Calculated properties

formula, symmetry, case, functional, remark, result, experiment
AgCl, P63/mmc, -, r2SCAN, without LO-TO splitting, highest zone-center phonon frequency 228 cm-1, "AgCl (Fm-3m): highest zone-centre phonon 119 cm⁻¹ (25 K, far-infrared reflection)"
cubic Ba₂RhVO₆, "Fm3̄m, no. 225", -, TASK, doubtful, mean electron effective mass 0.31 m_e, -
rhombohedral ordered Ga₀.₅Al₀.₅P₀.₇₅Sb₀.₂₅, "R3m, no. 160", strained +2.25% in shear between [0001] and [11̄00], MACE-MPA-0 (machine-learned potential), without LO-TO splitting, highest zone-center phonon frequency 435 cm-1, -
rhombohedral InB₄NAs₄, "R3m, no. 160", "(101̄0) biaxial strain, ε = +1.2%", HSE06, -, "theoretical smallest direct gap 0.814 eV; energy relative to the unstrained cell 4.230 meV/atom; mean in-plane stress, positive in tension 3.928 GPa", -
pyrochlore Lu2Ti2O7, Fd-3m, at 3 GPa, PBEsol, without LO-TO splitting, highest zone-center phonon frequency 800 cm-1, -
rock-salt ZrN, Fm-3m, "+3% uniaxial strain along [111], other dimensions held", PBEsol, -, resistivity from phonons at 300 K (in the basal plane) 13.09 μΩ cm; resistivity from phonons at 300 K (along c) 13.44 μΩ cm; electron-phonon coupling constant λ 0.733; electrons' mean free path at 300 K 5.447 nm, "unstrained ZrN (Fm-3m): electron–phonon coupling constant 0.67; unstrained ZrN (cubic (A1), Fm-3m): resistivity 13.6 μΩ cm; unstrained ZrN (fcc, Fm-3m): resistivity 21 μΩ cm"
A15 Ti₃Pt, -, strained +4.5% in shear between [001] and [110], r2SCAN, -, lowest optical phonon at the zone centre (negative if imaginary) 112.6 cm⁻¹, -
tetragonal Pd₇In, "I4/mmm, no. 139", +1% uniaxial deformation along [100], r2SCAN, without LO-TO splitting, highest zone-center phonon frequency 208 cm-1, -
orthorhombic AlBSb₂, "Pmn2₁, no. 31", -, LDA, -, theoretical band gap 0.00 eV, -
orthorhombic SrS₂, "Immm, no. 71", -, r2SCAN, -, formation energy -1.58 eV/atom, -
orthorhombic CuZnSb, "Cmcm, no. 63", -, r²SCAN+rVV10, -, volume 19.0 Å³/atom, -
tetragonal LiHg₂BSe₄, "I4̄, no. 82", -, HSE06, -, theoretical smallest direct gap 1.636 eV, -